ordered Hg0.5Zn0.5SnO2 in P4mm
functional: rev-vdW-DF2
mass density: 6.889 g/cc
mean nearest-neighbor separation: 2.160 Å
unit cell dimension a: 3.922 Å
c: 8.890 Å
mean distance d_avg of the 4 nearest atoms from the Hg site: 2.298 Å

zinc-blende MnN, -2% biaxial strain in the (110) plane
functional: DFT-PBEsol
mass density: 6.223 g/cc
mean nearest-neighbor separation: 1.813 Å
d_min(N–first shell): 1.813 Å
first-shell N bond distance (max.): 1.820 Å
(110) out-of-plane strain: 2.964 %

Ge2Ga2Te5 in R3m
functional: rev-vdW-DF2
mass density: 6.231 g/cc
mean nearest-neighbor separation: 2.811 Å
unit cell dimension a: 4.096 Å
c: 50.78 Å
mean distance d_avg of the 6 nearest atoms from the Ga site: 2.887 Å

Li3Cu3NAs in Pmmm
functional: DFT-PBE
mass density: 3.054 g/cc
mean nearest-neighbor separation: 2.070 Å
unit cell dimension a: 4.324 Å
lattice parameter b: 4.618 Å
c: 8.181 Å
mean distance d_avg of the 2 nearest atoms from the Li site: 2.260 Å

wurtzite InSb
functional: DFT-PBE
mass density: 5.382 g/cc
mean nearest-neighbor separation: 2.870 Å
unit cell dimension a: 4.679 Å
c: 7.699 Å
mean distance d_avg of the 4 nearest atoms from the Sb site: 2.873 Å
observed: InSb (P63mc): a = 4.571, c = 7.522 Å (nanostructure, X-ray diffraction); InSb (zincblende, F-43m): density = 5780 kg/m³ (298 K)

HfSi5C3Ge3 in P3m1
functional: DFT-PBEsol
mass density: 5.456 g/cc
mean nearest-neighbor separation: 2.175 Å
unit cell dimension a: 3.049 Å
c: 21.65 Å
mean distance d_avg of the 10 nearest atoms from the Hf site: 2.945 Å

A15 Ta3Ge in Pm-3n
functional: DFT-r2SCAN
mass density: 14.96 g/cc
mean nearest-neighbor separation: 2.651 Å
unit cell dimension a: 5.151 Å
mean distance d_avg of the 14 nearest atoms from the Ta site: 2.993 Å
observed: Ta3Ge (Fe3P type, I-4): density = 14.83 g/cm³ (X-ray density, X-ray powder diffraction)

Nb2O5 in Pbam
functional: DFT-PBEsol
mass density: 3.666 g/cc
mean nearest-neighbor separation: 1.848 Å
unit cell dimension a: 5.653 Å
lattice parameter b: 12.02 Å
c: 3.544 Å
mean distance d_avg of the 4 nearest atoms from the Nb site: 1.886 Å
observed: Nb2O5 (monoclinic): density = 4.6 g/cm³

TaNb2BiO10 in Amm2
functional: DFT-r2SCAN
mass density: 4.954 g/cc
mean nearest-neighbor separation: 1.887 Å
unit cell dimension a: 7.183 Å
lattice parameter b: 7.177 Å
c: 9.567 Å
mean distance d_avg of the 5 nearest atoms from the Bi site: 2.032 Å

γ′-Ni3Ga
functional: DFT-PBE
mass density: 8.860 g/cc
mean nearest-neighbor separation: 2.535 Å
unit cell dimension a: 3.585 Å
mean distance d_avg of the 12 nearest atoms from the Ga site: 2.535 Å
observed: a = 3.576 Å

Nb2S5 in P2/m
functional: DFT-PBEsol
mass density: 3.450 g/cc
mean nearest-neighbor separation: 2.372 Å
unit cell dimension a: 4.857 Å
lattice parameter b: 4.726 Å
c: 7.651 Å
lattice angle β of the conventional cell: 108.5 deg

Ca3TaCAs2 in P-6m2
functional: DFT-PBEsol
mass density: 4.952 g/cc
mean nearest-neighbor separation: 2.620 Å
unit cell dimension a: 3.655 Å
c: 13.42 Å
mean distance d_avg of the 3 nearest atoms from the Ta site: 2.110 Å

LaTaO4 in I-4m2
functional: DFT-PBE
mass density: 6.454 g/cc
mean nearest-neighbor separation: 2.052 Å
unit cell dimension a: 4.051 Å
c: 12.04 Å
mean distance d_avg of the 4 nearest atoms from the La site: 2.268 Å

TiW2Al in Fm-3m
functional: DFT (LDA)
mass density: 12.30 g/cc
mean nearest-neighbor separation: 2.687 Å
unit cell dimension a: 6.205 Å
mean distance d_avg of the 8 nearest atoms from the W site: 2.687 Å

LiCS2 in P21/c
functional: DFT-PBEsol
mass density: 2.050 g/cc
mean nearest-neighbor separation: 1.834 Å
unit cell dimension a: 3.669 Å
lattice parameter b: 7.345 Å
c: 9.985 Å
lattice angle β of the conventional cell: 90.93 deg

ordered PbHf0.5Ti0.5O3 in Pmm2
functional: DFT-PBE
mass density: 8.785 g/cc
mean nearest-neighbor separation: 2.054 Å
unit cell dimension a: 4.054 Å
lattice parameter b: 8.011 Å
c: 4.288 Å
mean distance d_avg of the 5 nearest atoms from the Hf site: 2.058 Å